Calculated properties

Compound, Space group, Method, Result, measured
RbCoTc2O8, P-3, r²SCAN+U, mean atomic volume 16.4 Å³/atom, -
Ta2W, P-3m1, r²SCAN, mean interband ε″ (800–2500 nm) 30, -
Hg2F5, P-1, r²SCAN, shortest Hg–F distance 2.08 Å, -
PbInVCl6, P312, HSE, computed direct band gap 1.84 eV; computed band gap with SOC 1.82 eV, -
C10H13N5O4, P21, r²SCAN+rVV10, E(VB) − E(VB−1) 0.00 eV, -
Ba2ThIrO6, Fm-3m, r²SCAN, net magnetic moment μ 0.10 μ_B/atom, -
kappa-phase Hf9Mo4As, -, r²SCAN, modulus of rigidity 63.4 GPa; Young's modulus (Y) 166 GPa; negative ratio of transverse to axial strain 0.31; ρ 12.2 g cm⁻³; bulk modulus 143 GPa; universal anisotropy 0.12, -
InCrSe2, R3m, r²SCAN, λ at the reflectance dip 670 nm; reflectivity at the dip wavelength 39 %, -
Sc3Mg2Cu, P4/mmm, r²SCAN, ⟨V_Bader⟩(Sc) 16.3 Å³; ⟨V_Bader⟩(Mg) 25.9 Å³; ⟨V_Bader⟩(Cu) 27.5 Å³, -
Zr3Pd4Cu2, C2/m, r²SCAN, CIELAB lightness 75; colour parameter a* 0.00; CIELAB yellow-blue coordinate b* 0.00; colour coordinate C* (CIELAB) 0.00, -
InGaAl2S6, C2/c, r²SCAN shifted to the HSE06 gap, computed absorption threshold measured from the band-gap energy 0.34 eV; direct absorption onset at α = 10 μm⁻¹ 3.99 eV; absorption coefficient at 589 nm from direct transitions 0.00 per μm; ideal PCE at 0.5 μm absorber thickness (direct transitions only) 6.7 %, -
RuRh3, Pm-3m, r²SCAN, CIELAB lightness 92; colour parameter a* -1; CIELAB yellow-blue coordinate b* 2; colour coordinate C* (CIELAB) 2, -
Mg7NiSi4O16, P-1, r²SCAN+U shifted to the HSE06 gap, direct absorption onset at α = 1 μm⁻¹ 6.25 eV; computed absorption threshold measured from the band-gap energy 0.64 eV; direct absorption onset at α = 10 μm⁻¹ 6.56 eV; absorption coefficient at 589 nm from direct transitions 0.00 per μm; ideal PCE at 0.5 μm absorber thickness (direct transitions only) 0.0 %, -
LaYTi, P4/nmm, r²SCAN, mean atomic spin moment of titanium including its induced spin density 0.67 μ_B, -
Ba7SrTi8O24, I4mm, r²SCAN, ρ 5.87 g cm⁻³, -
rucklidgeite (PbBi2Te4), R-3m, r²SCAN+rVV10, bulk modulus 32.0 GPa, "bulk modulus 41.5 GPa (powder, synchrotron X-ray diffraction in a diamond anvil cell)"
Y4IrAl, F-43m, r²SCAN, EFG tensor eigenvalue V_zz for Al 1.29 ×10²¹ V/m²; η_Q(Al) 0.00; size of the Al NMR quadrupolar coupling C_Q 4.59 MHz; Al NQR frequency ν_NQR (highest line) 1.38 MHz, -
KSn3As3, Pnma, r²SCAN+rVV10, elastic stiffness C11 32.1 GPa; elastic stiffness C12 22.2 GPa; elastic stiffness C13 10.6 GPa; elastic stiffness C22 80.9 GPa; elastic stiffness C23 10.9 GPa; elastic stiffness C33 31.5 GPa, -
α-Fe2O(PO4), -, r²SCAN+U, shortest P–O distance 1.52 Å; shortest Fe–O distance 1.88 Å, -
Y5In2Bi2, Cmce, r²SCAN+rVV10, total spin moment (SOC included) 0.97 μB per formula unit, -
Ti4Co2In5, P2/m, r²SCAN, largest local spin moment inside an integration sphere 0.99 μ_B, -
Ni3SnSb5, P2/m, r²SCAN, per-atom electron population of the occupied Sb(5s) states 1.7; Sb 5s-band center vs. E_F (occupied states) -9.45 eV; per-atom electron population of the occupied Sb(5p) states 3.3; Sb 5p-band center vs. E_F (occupied states) -3.32 eV, -
Mo2CrGa, Ama2, r²SCAN, size of the Ga NMR quadrupolar coupling C_Q 6.15 MHz; Ga NQR frequency ν_NQR (highest line) 3.10 MHz, -
manganese diselenide, Cmce, HSE, computed bandgap energy 0.00 eV, -
SrRh2Si, P63/mmc, r²SCAN, bulk resistivity times mean free path along the axis where the product is largest 32.9 ×10⁻¹⁶ Ω m², -
V3MoRu2, Cmmm, r²SCAN, volume-normalized absorption cross section of a small nanosphere in water (400–700 nm) 7.4 μm²/μm³; volume-normalized absorption cross section of a small nanosphere in water (700–1350 nm) 2.8 μm²/μm³, -
HfNbB4, P6/mmm, r²SCAN, EFG tensor eigenvalue V_zz for Hf 12.0 ×10²¹ V/m²; η_Q(Hf) 0.00; size of the Hf NMR quadrupolar coupling C_Q 982 MHz; Hf NQR frequency ν_NQR (highest line) 210 MHz; EFG tensor eigenvalue V_zz for Nb 2.55 ×10²¹ V/m²; η_Q(Nb) 0.00, -
double perovskite Ba2MnMoO6, Fm-3m, HSE, computed direct band gap 2.38 eV, -
Ca2Cu4Zn3Ga, P-4m2, r²SCAN, imaginary part of the interband dielectric function at 3 eV 4.6; imaginary part of the interband dielectric function at 5 eV 4.5, -
NpHCl2, P63/mmc, r²SCAN+rVV10, enthalpy of formation -1.89 eV atom⁻¹, -
HgMn(SCN)4, I-4, r²SCAN, largest local spin moment inside an integration sphere 3.92 μ_B, -
spinel cadmium thioaluminate, -, r²SCAN, η_Q(S) 0.00; size of the S NMR quadrupolar coupling C_Q 1.69 MHz; S NQR frequency ν_NQR (highest line) 0.846 MHz, -